{"compound": "Pd2ZrGa", "space_group": "Fm-3m, #225", "method": "SCAN", "volume [Å³/atom]": 16.3}
{"compound": "yellow-phase CsSnI3", "method": "r2SCANh", "volume [Å³/atom]": 45.3, "expt.": "volume = 43.59 Å³/atom (300 K, diffraction)"}
{"compound": "B2 CsBr", "method": "r²SCAN", "volume [Å³/atom]": 40.4}
{"compound": "rock-salt BaS", "method": "optB88-vdW", "volume [Å³/atom]": 32.6, "expt.": "volume = 32.58 Å³/atom (diffraction)"}
{"compound": "CsCl-type TlBr", "space_group": "Pm-3m", "method": "r2SCAN+D4", "volume [Å³/atom]": 31.8, "expt.": "volume = 31.52 Å³/atom (diffraction)"}
{"compound": "B1 YSb", "method": "rev-vdW-DF2", "volume [Å³/atom]": 29.1, "expt.": "volume = 29.28 Å³/atom (diffraction)"}
{"compound": "Ba3Tb2P4S16", "space_group": "Pbcn, #60", "method": "r2SCAN+D4", "volume [Å³/atom]": 24.9, "expt.": "volume = 24.74 Å³/atom (293 K, diffraction)"}
{"compound": "BaTe4O9", "space_group": "C2/c, #15", "method": "HSEsol", "volume [Å³/atom]": 16.5, "expt.": "volume = 16.88 Å³/atom (293 K, diffraction)"}
{"compound": "TaCl4", "space_group": "C2/m, #12", "method": "RPBE", "volume [Å³/atom]": 36.1, "expt.": "volume = 24.57 Å³/atom (diffraction)"}
{"compound": "YAg", "space_group": "Pm-3m, #221", "method": "HSEsol", "volume [Å³/atom]": 23.4, "expt.": "volume = 23.70 Å³/atom (diffraction)"}
{"compound": "Ba2GdNbO6", "space_group": "I4/m, #87", "method": "PBE", "volume [Å³/atom]": 15.6, "expt.": "volume = 15.33 Å³/atom (diffraction)"}
{"compound": "CsBa2SnS4Cl", "space_group": "P2_1/c, #14", "method": "PBEsol", "volume [Å³/atom]": 30.1, "expt.": "volume = 30.44 Å³/atom (153 K, diffraction)"}
{"compound": "NaLiHSiB3O8", "space_group": "P21/c", "method": "r2SCAN0", "volume [Å³/atom]": 9.7, "expt.": "volume = 9.90 Å³/atom (298 K, diffraction)"}
{"compound": "Eu", "space_group": "Im-3m, #229", "method": "PBE", "volume [Å³/atom]": 42.1}
{"compound": "γ-CsPbI3", "space_group": "Pnma, #62", "method": "optB88-vdW", "volume [Å³/atom]": 47.1, "expt.": "volume = 44.51 Å³/atom (295 K, diffraction)"}
{"compound": "rock-salt AgF", "space_group": "Fm-3m, #225", "method": "SCAN", "volume [Å³/atom]": 14.8, "expt.": "volume = 14.89 Å³/atom (diffraction)"}
{"compound": "Ag3CuS2", "space_group": "I41/amd", "method": "vdW-DF3-opt2", "volume [Å³/atom]": 17.7, "expt.": "volume = 18.41 Å³/atom (diffraction)"}
{"compound": "cotunnite-type SnCl2", "space_group": "Pnma", "method": "r2SCAN+rVV10", "volume [Å³/atom]": 26.2, "expt.": "volume = 26.49 Å³/atom (diffraction)"}
{"compound": "alpha-Cs3Sb2Cl9", "space_group": "P321", "method": "r2SCAN0", "volume [Å³/atom]": 33.8, "expt.": "volume = 33.68 Å³/atom (diffraction)"}
{"compound": "Cs2MgGe3Se8", "space_group": "P2_12_12_1, #19", "method": "PBE", "volume [Å³/atom]": 35.0, "expt.": "volume = 30.95 Å³/atom (293 K, diffraction)"}
{"compound": "beta-RuP4", "space_group": "P-1, #2", "method": "PBE+D3", "volume [Å³/atom]": 15.3, "expt.": "volume = 15.44 Å³/atom (diffraction)"}
{"compound": "LiClO4", "space_group": "Pnma", "method": "revPBE", "volume [Å³/atom]": 14.0, "expt.": "volume = 11.91 Å³/atom (173 K, diffraction)"}
{"compound": "orthorhombic CuGeO3", "space_group": "Pmma, #51", "method": "r²SCAN", "volume [Å³/atom]": 12.2, "expt.": "volume = 11.98 Å³/atom (diffraction)"}
{"compound": "Ba2CuTeO6", "space_group": "C2/m, #12", "method": "rev-vdW-DF2", "volume [Å³/atom]": 14.4, "expt.": "Ba2CuTeO6 (I4/m): volume = 13.50 Å³/atom (diffraction)"}
{"compound": "cubic CdS", "space_group": "F-43m, #216", "method": "r2SCANh", "volume [Å³/atom]": 25.3, "expt.": "volume = 24.81 Å³/atom (diffraction)"}
{"compound": "gamma-CuBr", "space_group": "F-43m", "method": "r2SCAN+D4", "volume [Å³/atom]": 22.3, "expt.": "volume = 23.03 Å³/atom (diffraction)"}
{"compound": "rhombohedral AgTaO3", "space_group": "R3c, #161", "method": "rev-vdW-DF2", "volume [Å³/atom]": 12.2, "expt.": "volume = 12.10 Å³/atom (diffraction)"}
{"compound": "LaCu2", "space_group": "P6/mmm, #191", "method": "PET-OMATPES (a learned potential that was trained on r2SCAN), at its own relaxed structure and not DFT's", "volume [Å³/atom]": 20.6, "expt.": "volume = 20.81 Å³/atom (diffraction)"}
{"compound": "dhcp La", "method": "MS2", "volume [Å³/atom]": 35.7, "expt.": "volume = 37.42 Å³/atom (diffraction)"}
{"compound": "Heusler Pd2MnSn", "method": "PBE", "volume [Å³/atom]": 16.6, "expt.": "volume = 16.25 Å³/atom (diffraction)"}
{"compound": "A-type Pr2O3", "method": "optB88-vdW", "volume [Å³/atom]": 16.0, "expt.": "Pr2O3 (P321): volume = 15.40 Å³/atom (diffraction)"}
{"compound": "LaB6", "space_group": "Pm-3m, #221", "method": "r2SCAN+rVV10", "volume [Å³/atom]": 10.2, "expt.": "volume = 10.26 Å³/atom (diffraction)"}